[GGA-PBEsol] inverse perovskite Ba3PbO in Pm-3m: volume = 32.0 Å³/atom [measured: volume = 32.54 Å³/atom (diffraction)]
[vdW-DF] Au₅CuSn₆ in No. 164: volume = 25.2 Å³/atom
[optB88-vdW] ReSTe in No. 160: volume = 21.3 Å³/atom [measured: ReSTe (F-43m): volume = 21.11 Å³/atom (296 K, diffraction)]
[GGA-PBEsol] cubic spinel germanium nitride: volume = 10.0 Å³/atom
[WC] As₂Bi₂Nb₃Ta in No. 25: volume = 20.2 Å³/atom
[DFT-LDA] WMoO6 in P21/m: volume = 11.9 Å³/atom
[SevenNet-0 (machine-learned potential)] CrMo₃N₄ in No. 187, (0001) plane strained biaxially by +0.8%: volume = 10.1 Å³/atom
[r2SCAN meta-GGA] rutile vanadium dioxide: volume = 9.7 Å³/atom [measured: volume = 9.77 Å³/atom (diffraction)]
[r2SCAN meta-GGA] Al₈CuMo₂Ru in No. 25, (001) plane strained biaxially by +2%: volume = 18.3 Å³/atom
[revPBE] SeTe₄Zn₅ in No. 12: volume = 23.5 Å³/atom
[GGA-PBE] 2H-gallium phosphide, (0001) plane strained biaxially by +2%: volume = 21.5 Å³/atom [measured: unstrained GaP (F-43m): volume = 20.24 Å³/atom (diffraction)]
[GGA-PBEsol] BiGeSbTe₄ in No. 119: volume = 31.3 Å³/atom